Computed values

Q: What does DFT (PBE) give for ordered In0.2Ga0.2Al0.6P (space group Imm2) (-1.2% biaxial strain in the (010) plane)?
A: The calculated minimum direct energy gap is 1.365 eV.

Task: estimate the rVV10 result for alpha-ZrNCl (space group Pmmn) (remark: doubtful).
Answer: m_e* 0.54 m0

Q: What does DFT (PBEsol) give for a two-dimensional (2D) nanosheet of ordered W0.25Mo0.75S2?
A: The m_e* is 0.44 m0.

Q: What does DFT (PBEsol) give for DyZnTl (space group P63/mmc) (on the lattice of LaZnTl)?
A: The average DOS within approximately ±0.2 eV of the Fermi level is 2.665 states/eV per atom, the spin polarization near E_F is -78.97 % and the maximum atom-resolved spin moment is 4.637 μB.

Q: What does GFN1-xTB (tight binding) give for InGa2As3 (space group P3m1)?
A: The lowest zone-centre optic mode frequency (negative when imaginary) is 26.37 cm⁻¹.

Q: What does DFT (PBE) give for ZrSi4C5 (space group R3m) (remark: doubtful)?
A: The ε_∞ (isotropic average) is 11.12.

Q: What does MEAM (force field) give for Co5Cu3 (space group Fmm2)?
A: The modulus of rigidity (Hill average) is 70.01 GPa and the Young's modulus (Voigt–Reuss–Hill average) is 187.3 GPa.

Task: estimate the LDA (VWN) result for WSiC2 (space group P3m1) (+1.5% biaxial strain in the (0001) plane).
Answer: average DOS within approximately ±0.2 eV of the Fermi level 0.253 states/eV per atom and average band velocity magnitude at E_F 4.644 10⁵ m/s

Q: What does MS2 give for SiF4 (space group I4/mmm) (at 2 GPa)?
A: The m_h* (harmonic average over directions) is 2.175 m0.

Task: estimate the DFT (PBE) result for CoPtCu6 (space group P-6m2).
Answer: average DOS within approximately ±0.2 eV of the Fermi level 0.869 states/eV per atom, spin polarization near E_F -62.64 % and maximum atom-resolved spin moment 1.645 μB

Task: estimate the r2SCAN meta-GGA result for Fe3Sn (space group Pm-3m).
Answer: lowest zone-centre optic mode frequency (negative when imaginary) 150.1 cm⁻¹

Q: What does GFN1-xTB (tight binding) give for hcp Sn (at 3 GPa) (remark: without LO-TO splitting)?
A: The top zone-centre optical mode is 243 cm⁻¹.
In the lab, Sn (β-Sn, I41/amd) at ambient pressure shows a highest zone-centre phonon of 132.5 cm⁻¹ (Γ5 mode, neutron scattering).

Task: estimate the WC result for HfSn (space group R-3m).
Answer: enthalpy of formation -0.21 eV/atom

Q: What does MACE-MPA-0 (machine-learned potential) give for fluorite-type PtGa2?
A: The volume per atom is 18.1 Å3/atom.
Experimentally, it has a volume of 17.21 Å³/atom (diffraction).

Q: What does DFT (PBEsol) give for B1 CsI (+1.5% biaxial strain in the (001) plane)?
A: The volume per atom is 57.3 Å3/atom.
In the lab, unstrained CsI (Pm-3m) shows a volume of 47.62 Å³/atom (diffraction).

Q: What does HSE06@PBE give for KCNTe (space group Pbcm)?
A: The calculated minimum direct energy gap is 3.824 eV.